DFT results

DFT (PBE) run on trigonal magnesium zinc sulfide (MgZn3S4) [No. 156], under biaxial strain of +0.75% in the (0001) plane finished: average volume per atom = 21.5 Å3/atom
SevenNet-l3i5+D3(BJ) (machine-learned potential) run on orthorhombic BiLiSCl2 [No. 63] finished: arithmetic mean of the Voigt and Reuss shear moduli = 17.22 GPa, modulus of elasticity (Hill average) = 43.91 GPa, Poisson's ratio (Voigt–Reuss–Hill average) = 0.275, isotropic aggregate VP = 3.341 km/s, polycrystalline shear wave velocity = 1.861 km/s, elastic Debye temperature θD = 222.6 K
DFT (PBEsol) run on InGaPSb [P3m1], at 6 GPa finished: average volume per atom = 24.6 Å3/atom
HSE06@PBE run on Ge5Si3 [P3m1], +1% biaxial strain in the (0001) plane finished: calculated direct band gap = 0.772 eV
DFT (PBEsol) run on trigonal AuCuSn2 intermetallic [No. 164], +3% biaxial strain in (0001), no Poisson relaxation finished: calculated energy gap = 0.00 eV
DFT (PBEsol) run on trigonal AuCdSn2 intermetallic [No. 164] finished: length of lattice vector a = 4.489 Å, length of lattice vector c = 5.607 Å, ρ_calc = 9.280 g/cm3, average nearest-neighbour interatomic distance = 2.821 Å, minimum first-shell coordination distance d_min of Sn = 2.839 Å, d_max from Sn to its first coordination shell = 3.069 Å
DFT-LDA run on Cd2SSe [P3m1] finished: heat of formation = -0.60 eV atom⁻¹
DFT (PBEsol) run on Ge2Si [C2/m], -0.5% biaxial strain in the (001) plane (remark: without LO-TO splitting) finished: ω_max(Γ) = 467 1/cm
WC run on tetragonal GeSb2Se2Te2 [No. 119] finished: heat of formation = -0.05 eV atom⁻¹
rigid-ion Morse (force field) run on rhombohedral ZnMg3Si2O8 [No. 166] finished: average volume per atom = 9.6 Å3/atom
HSE06 hybrid DFT run on monoclinic tantalum oxide (Ta2O5) [No. 8], +1.5% shear, axes [100] and [010] (remark: doubtful: the differences between the cells may be largely numerical noise or rounding) finished: calculated energy gap = 4.57 eV; vs experimental value: unstrained Ta2O5 (phase not stated): band gap 3.9 eV
DFT-LDA run on cubic cesium sodium bismuth fluoride (Cs2NaBiF6) [No. 225] finished: bulk elastic modulus = 46 GPa
DFT (PBEsol) run on Y4Sc2InGaN8 [Cm], -3.6% biaxial strain in the (001) plane finished: conduction-band effective mass = 0.26 mₑ
PBE0@PBE run on HgPSe3 [C2/m] finished: calculated energy gap = 1.52 eV
DFT (PBE) run on tetragonal zirconium tungsten oxide (ZrWO5) [No. 107] finished: conduction-band effective mass = 0.44 mₑ
DFT-LDA run on orthorhombic SiGe [No. 40] finished: average volume per atom = 20.6 Å3/atom
MACE-MPA-0 (machine-learned potential) run on monoclinic Pd3PtNi8 intermetallic [No. 12] (remark: without LO-TO splitting) finished: ω_max(Γ) = 251 1/cm
MACE-MPA-0 (machine-learned potential) run on orthorhombic GeHf3O8 [No. 38] finished: average volume per atom = 12.0 Å3/atom
DFT (PBEsol) run on TaWNb2P4 [Amm2], on the lattice of TaWMo2P4 finished: density of states N(E) averaged over approximately EF ± 0.2 eV = 0.290 states/eV per atom
LAK run on Au2GeO2 [C2/c] finished: conduction-band effective mass = 0.72 mₑ
PBE+U run on Ba3SrMn2O6 [Cc] finished: average volume per atom = 17.9 Å3/atom
r2SCAN meta-GGA run on rock-salt InN [Fm-3m] finished: arithmetic mean of the Voigt and Reuss shear moduli = 106.3 GPa, modulus of elasticity (Hill average) = 267.8 GPa, stiffness matrix element C11 = 289.1 GPa, stiffness matrix element C12 = 134.0 GPa, stiffness matrix element C44 = 131.3 GPa
PBEsol+D3 run on monoclinic Cd4Mg3SeTe6 [No. 8], under biaxial strain of -1% in the (001) plane finished: average volume per atom = 31.5 Å3/atom
MACE-MPA-0+D3(BJ) (machine-learned potential) run on HfS3, sheet, +2.4% biaxial strain in its plane finished: E(ε) − E(0) = 9.813 meV/atom, average in-plane stress σ2D (+ tensile, − compressive) = 2.724 N/m
DFT (PBE) run on trigonal gallium aluminum nitride (GaAlN2) [No. 156], P3m1 configuration, 12% heteroatomic pairs finished: ρ_calc = 4.626 g/cm3, average nearest-neighbour interatomic distance = 1.926 Å, length of lattice vector a = 3.173 Å, length of lattice vector c = 20.54 Å
HSE06 hybrid DFT run on Janus SnSSe finished: calculated energy gap = 1.36 eV; vs experimental value: SnSSe (alloy, P-3m1): band gap 1.59 eV (nanostructure, diffuse reflectance)
DFT-LDA run on rhombohedral iron gallium oxide (Fe3GaO6) [No. 146], under biaxial strain of -0.5% in the (0001) plane finished: maximum local spin moment = 3.615 μ_B
DFT (PBE) run on tetragonal Mg13Tm2Ni4Pb4 intermetallic [No. 121] finished: heat of formation = -0.06 eV atom⁻¹
PET-OMat-S (machine-learned potential) run on zincblende FeN [No. 216] (remark: without LO-TO splitting) finished: ω_max(Γ) = 608 1/cm
DFT (PBE) run on rhombohedral tin germanide (SnGe) [No. 160] finished: average volume per atom = 30.8 Å3/atom
PBE+D3(BJ) run on monoclinic Al7P4As2Sb [No. 8] finished: average volume per atom = 22.3 Å3/atom
r²SCAN+D4 run on cubic Eu3Sb5O12 [No. 217] finished: maximum local spin moment = 5.896 μ_B